Computed values

Crystal & Symmetry & Case & experiment & Theory & Remark & Result \\
\hline
CdBe2Se3 & Cc & - & - & HSE & - & calculated VBM–CBM gap 3.34 eV \\
CaCd2Sb2 & P-3m1 & - & volume = 28.44 Å³/atom (diffraction) & r²SCAN & - & cell volume per atom 28.9 Å3/atom \\
Zr2Zn3Al & R-3m & - & - & GGA-PBEsol & - & rigidity modulus 72 GPa; Young modulus 180 GPa \\
BaCu2V2O8 & I-42d & - & - & r²SCAN+U & - & ρ 4.92 g/cm^3; formation energy ΔE_cp relative to the most competing phases -4 meV per atom \\
Y2RhGe & Amm2 & spin-orbit: if heavy & - & phonons alone in r²SCAN, at 300 K & - & phonon contribution to the electrical resistivity at 300 K at the r2SCAN level, with any spin-orbit coupling (SOC) correction included 68.13 μΩ·cm; electron λ_mfp (300 K, r2SCAN, any SOC correction applied) 3.4 nm \\
TiV2Mn & Immm & - & - & r²SCAN & - & formation energy -0.06 eV atom⁻¹ \\
Y2CuGe & Amm2 & - & - & r²SCAN & - & net magnetization 0.00 μB per atom \\
Sr3Ga2P4 & C2/c & - & - & r²SCAN+rVV10 & - & formation energy -1.05 eV atom⁻¹ \\
MgMnTe2 & P-4m2 & - & - & r²SCANh & - & formation energy -0.92 eV atom⁻¹ \\
HfTeSe & P3m1 & - & - & r²SCAN+rVV10 & - & rigidity modulus 22 GPa; Young modulus 53 GPa \\
CuTaO3 & R-3c & - & band gap = 2.23 eV (powder, diffuse reflectance) & HSE & - & calculated VBM–CBM gap 2.20 eV \\
Zn2GeS4 & I-42m & temperature: 300, mass of: S, mass: 79.0 & - & Boltzmann equation in the hybrid HSE06, with S's mass set to 79 & - & ⟨κ_l⟩ (300 K, BTE, HSE06, one element assigned a different mass) 8.87 W/mK; largest eigenvalue of the κ_l tensor at 300 K (Peierls–Boltzmann equation, HSE06, mass of one species rescaled) 12.42 W/mK; phonon thermal conductivity κ_ph in the lowest-κ direction at 300 K, from the Boltzmann equation with the HSE06 hybrid functional and a modified mass for one element 7.10 W/mK; lattice thermal conductivity anisotropy ratio κ_max/κ_min at 300 K (BTE, HSE06, one element's mass changed) 1.75; mean lattice thermal conductivity κ_l at 300 K from HSE06 Boltzmann transport, with all elements monoisotopic and one assigned a different mass 9.04 W/mK; phonon ⟨Γ/ω⟩ at 300 K (HSE06, BTE, modified mass for one element) 0.91 % \\
HT-TiPtGe & Pnma & - & - & r²SCAN & - & cell volume per atom 15.6 Å3/atom \\
LiVF3 & R3c & temperature: 300 & - & r²SCAN+U & without scattering by spins & largest principal value of the r2SCAN+U BTE lattice thermal conductivity tensor at 300 K 3.74 W/mK; κ_l,avg (300 K, isotopically pure, BTE, r²SCAN+U) 3.57 W/mK; κ_L along a at 300 K (BTE, r2SCAN+U) 3.46 W/mK; κ_lat,b (300 K, BTE, r²SCAN+U) 3.46 W/mK; κ_ph ∥ c (300 K, BTE, r2SCAN with Hubbard U) 3.74 W/mK \\
ZrTi2O & Cmmm & - & - & r²SCAN & - & formation energy -1.56 eV atom⁻¹ \\
Ga2SiTe & I-42d & - & - & r²SCAN+rVV10 & - & calculated E_P at the smallest direct gap 0.00 eV \\
Sr3Rh4Si4 & I-43m & - & - & r²SCAN & - & line resistivity at 8 nm linewidth and 300 K (square cross-section, r2SCAN with any spin-orbit coupling correction) 113.8 μΩ·cm; electron transport relaxation time τ_tr at 300 K (Drude model, r2SCAN, incl. any SOC correction) 12.9 fs; r2SCAN Ziman electron-phonon resistivity at 77 K, SOC-corrected where applicable 10.94 μΩ·cm; Drude plasma frequency calculated with r2SCAN 2.15 eV; relative increase in electron-phonon resistivity with temperature at 300 K in r²SCAN (spin-orbit correction included, if any) 0.383 % per K; resistivity along the most resistive direction divided by that along the least resistive (r²SCAN, any spin-orbit correction included) 1.00 \\
KY2CuS4 & Cmcm & - & - & r²SCAN & - & rigidity modulus 35 GPa; Young modulus 87 GPa \\
Sb2OS2 & P-1 & - & - & HSE06+D3 & - & calculated VBM–CBM gap 1.79 eV \\
Mn5Ge3 & P6_3/mcm & - & - & r²SCAN & - & rigidity modulus 62 GPa; Young modulus 155 GPa \\
Gd2W2O9 & P2_1/c & - & - & r²SCAN & the magnetic order is undecided & net magnetization 0.00 μB per atom \\
Hf3NbC4 & R-3m & - & - & r²SCAN & - & rigidity modulus 206 GPa; Young modulus 490 GPa \\
Ce6PaO12 & R-3 & - & - & r²SCAN & the magnetic order is undecided & largest atomic magnetic moment 0.77 Bohr magnetons; magnetic polarization J 0.19 T; magnitude of the spin polarisation of the Fermi-level density of states 100 %; energy advantage of parallel spin alignment over the best alternative arrangement 2 meV per magnetic atom \\
CuMn2O5 & C2/c & - & - & r²SCAN+U & - & largest atomic magnetic moment 2.61 Bohr magnetons; magnetic polarization J 0.75 T; energy advantage of parallel spin alignment over the best alternative arrangement -39 meV per magnetic atom \\
cubic Sc2O3 & Ia-3 & - & shear modulus = 90.52 GPa (sonic resonance), Young's modulus = 227.6 GPa (sonic resonance) & r²SCAN+rVV10 & - & rigidity modulus 87 GPa; Young modulus 226 GPa \\
Sc3Se2S2 & C2/m & - & - & phonons alone in r²SCAN, at 300 K & - & electron λ_mfp (300 K, r2SCAN, any SOC correction applied) 8.8 nm; phonon contribution to the electrical resistivity at 300 K at the r2SCAN level, with any spin-orbit coupling (SOC) correction included 32.77 μΩ·cm \\
Bi2Sb2Se3 & R-3m & - & - & r²SCAN+D4 & - & net magnetization 0.00 μB per atom \\
Mn3Ga2O8 & C2/m & - & - & Meep, on r²SCAN+U with the gap of HSE06 & - & 248 nm extinction ratio as a wire-grid polarizer 14.0 dB; optical transmission through the wire-grid polarizer (WGP) at 248 nm 62 % \\
Pr2Cu5Al5 & Pmmm & - & - & r²SCAN & - & compression modulus 100 GPa \\
Sc2SbTe & R-3m & - & - & r²SCAN & - & cell volume per atom 25.5 Å3/atom \\
FeCo6 & R-3 & - & - & r²SCAN+rVV10 & - & largest atomic magnetic moment 2.87 Bohr magnetons; magnetic polarization J 2.09 T; magnitude of the spin polarisation of the Fermi-level density of states 65 %; energy advantage of parallel spin alignment over the best alternative arrangement 178 meV per magnetic atom \\
Ga3SiCN3 & Pm & - & - & r²SCAN with the gap of HSE06, with independent particles & - & largest principal refractive index at 1550 nm 2.37 \\